Simulation summary

Crystal & Symmetry & System & Method & Remark & Result & measured \\
\hline
WTeO6 & Fm-3m & - & GGA-PBE & - & calculated smallest direct gap 0.271 eV & - \\
LaHf3Bi5 & P-62m & at 4.5 GPa & GGA-PBE & - & DOS near E_F (about ±0.2 eV) 0.474 states/eV per atom & - \\
Li2CoCl4 & #65 & - & HSE & - & maximum atom-resolved spin moment 2.656 μ_B & ordered moment = 2.19 μB (for Co, in a crystal that orders only below 7 K, at 3.5 K, by neutron diffraction, on a powder) \\
Mn2ReCSn & #123 & +1% (001) biaxial strain & GGA-PBEsol & - & magnetic moment 0.53 μB/atom & - \\
wurtzite GaAs & P63mc & +3.6% uniaxial strain along [0001] & GGA-PBEsol & - & average strain perpendicular to the loading direction -0.517 % & - \\
NbMo & R-3m & - & PW91 & - & calculated energy gap 0.00 eV & - \\
SnCdS2 & #187 & - & rev-vdW-DF2 & - & electron band mass 0.20 mₑ & - \\
1T-PtSSe & - & P3m1 site ordering, fraction of unlike pairs = 50% & rev-vdW-DF2 & doubtful: it includes the strain energy of another functional's geometry & relative energy vs. the P-3m1 ordering with 25% heteroatomic pairs -9.139 meV atom⁻¹ & - \\
PbHgSSe & #123 & - & PET-OMat-S (machine-learned potential) & - & ΔE_f -0.26 eV/atom & - \\
ZrSi3C2Ge2 & #156 & - & rSCAN & doubtful & DOS near E_F (about ±0.2 eV) 0.100 states/eV per atom & - \\
ordered PbZr0.5Ti0.5O3 & #123 & - & GGA-PBEsol & doubtful & electron band mass 0.74 mₑ & - \\
VPtPd2Si4 & #6 & - & GGA-PBE & - & V-site bond length averaged over the 6 nearest neighbours 2.481 Å & - \\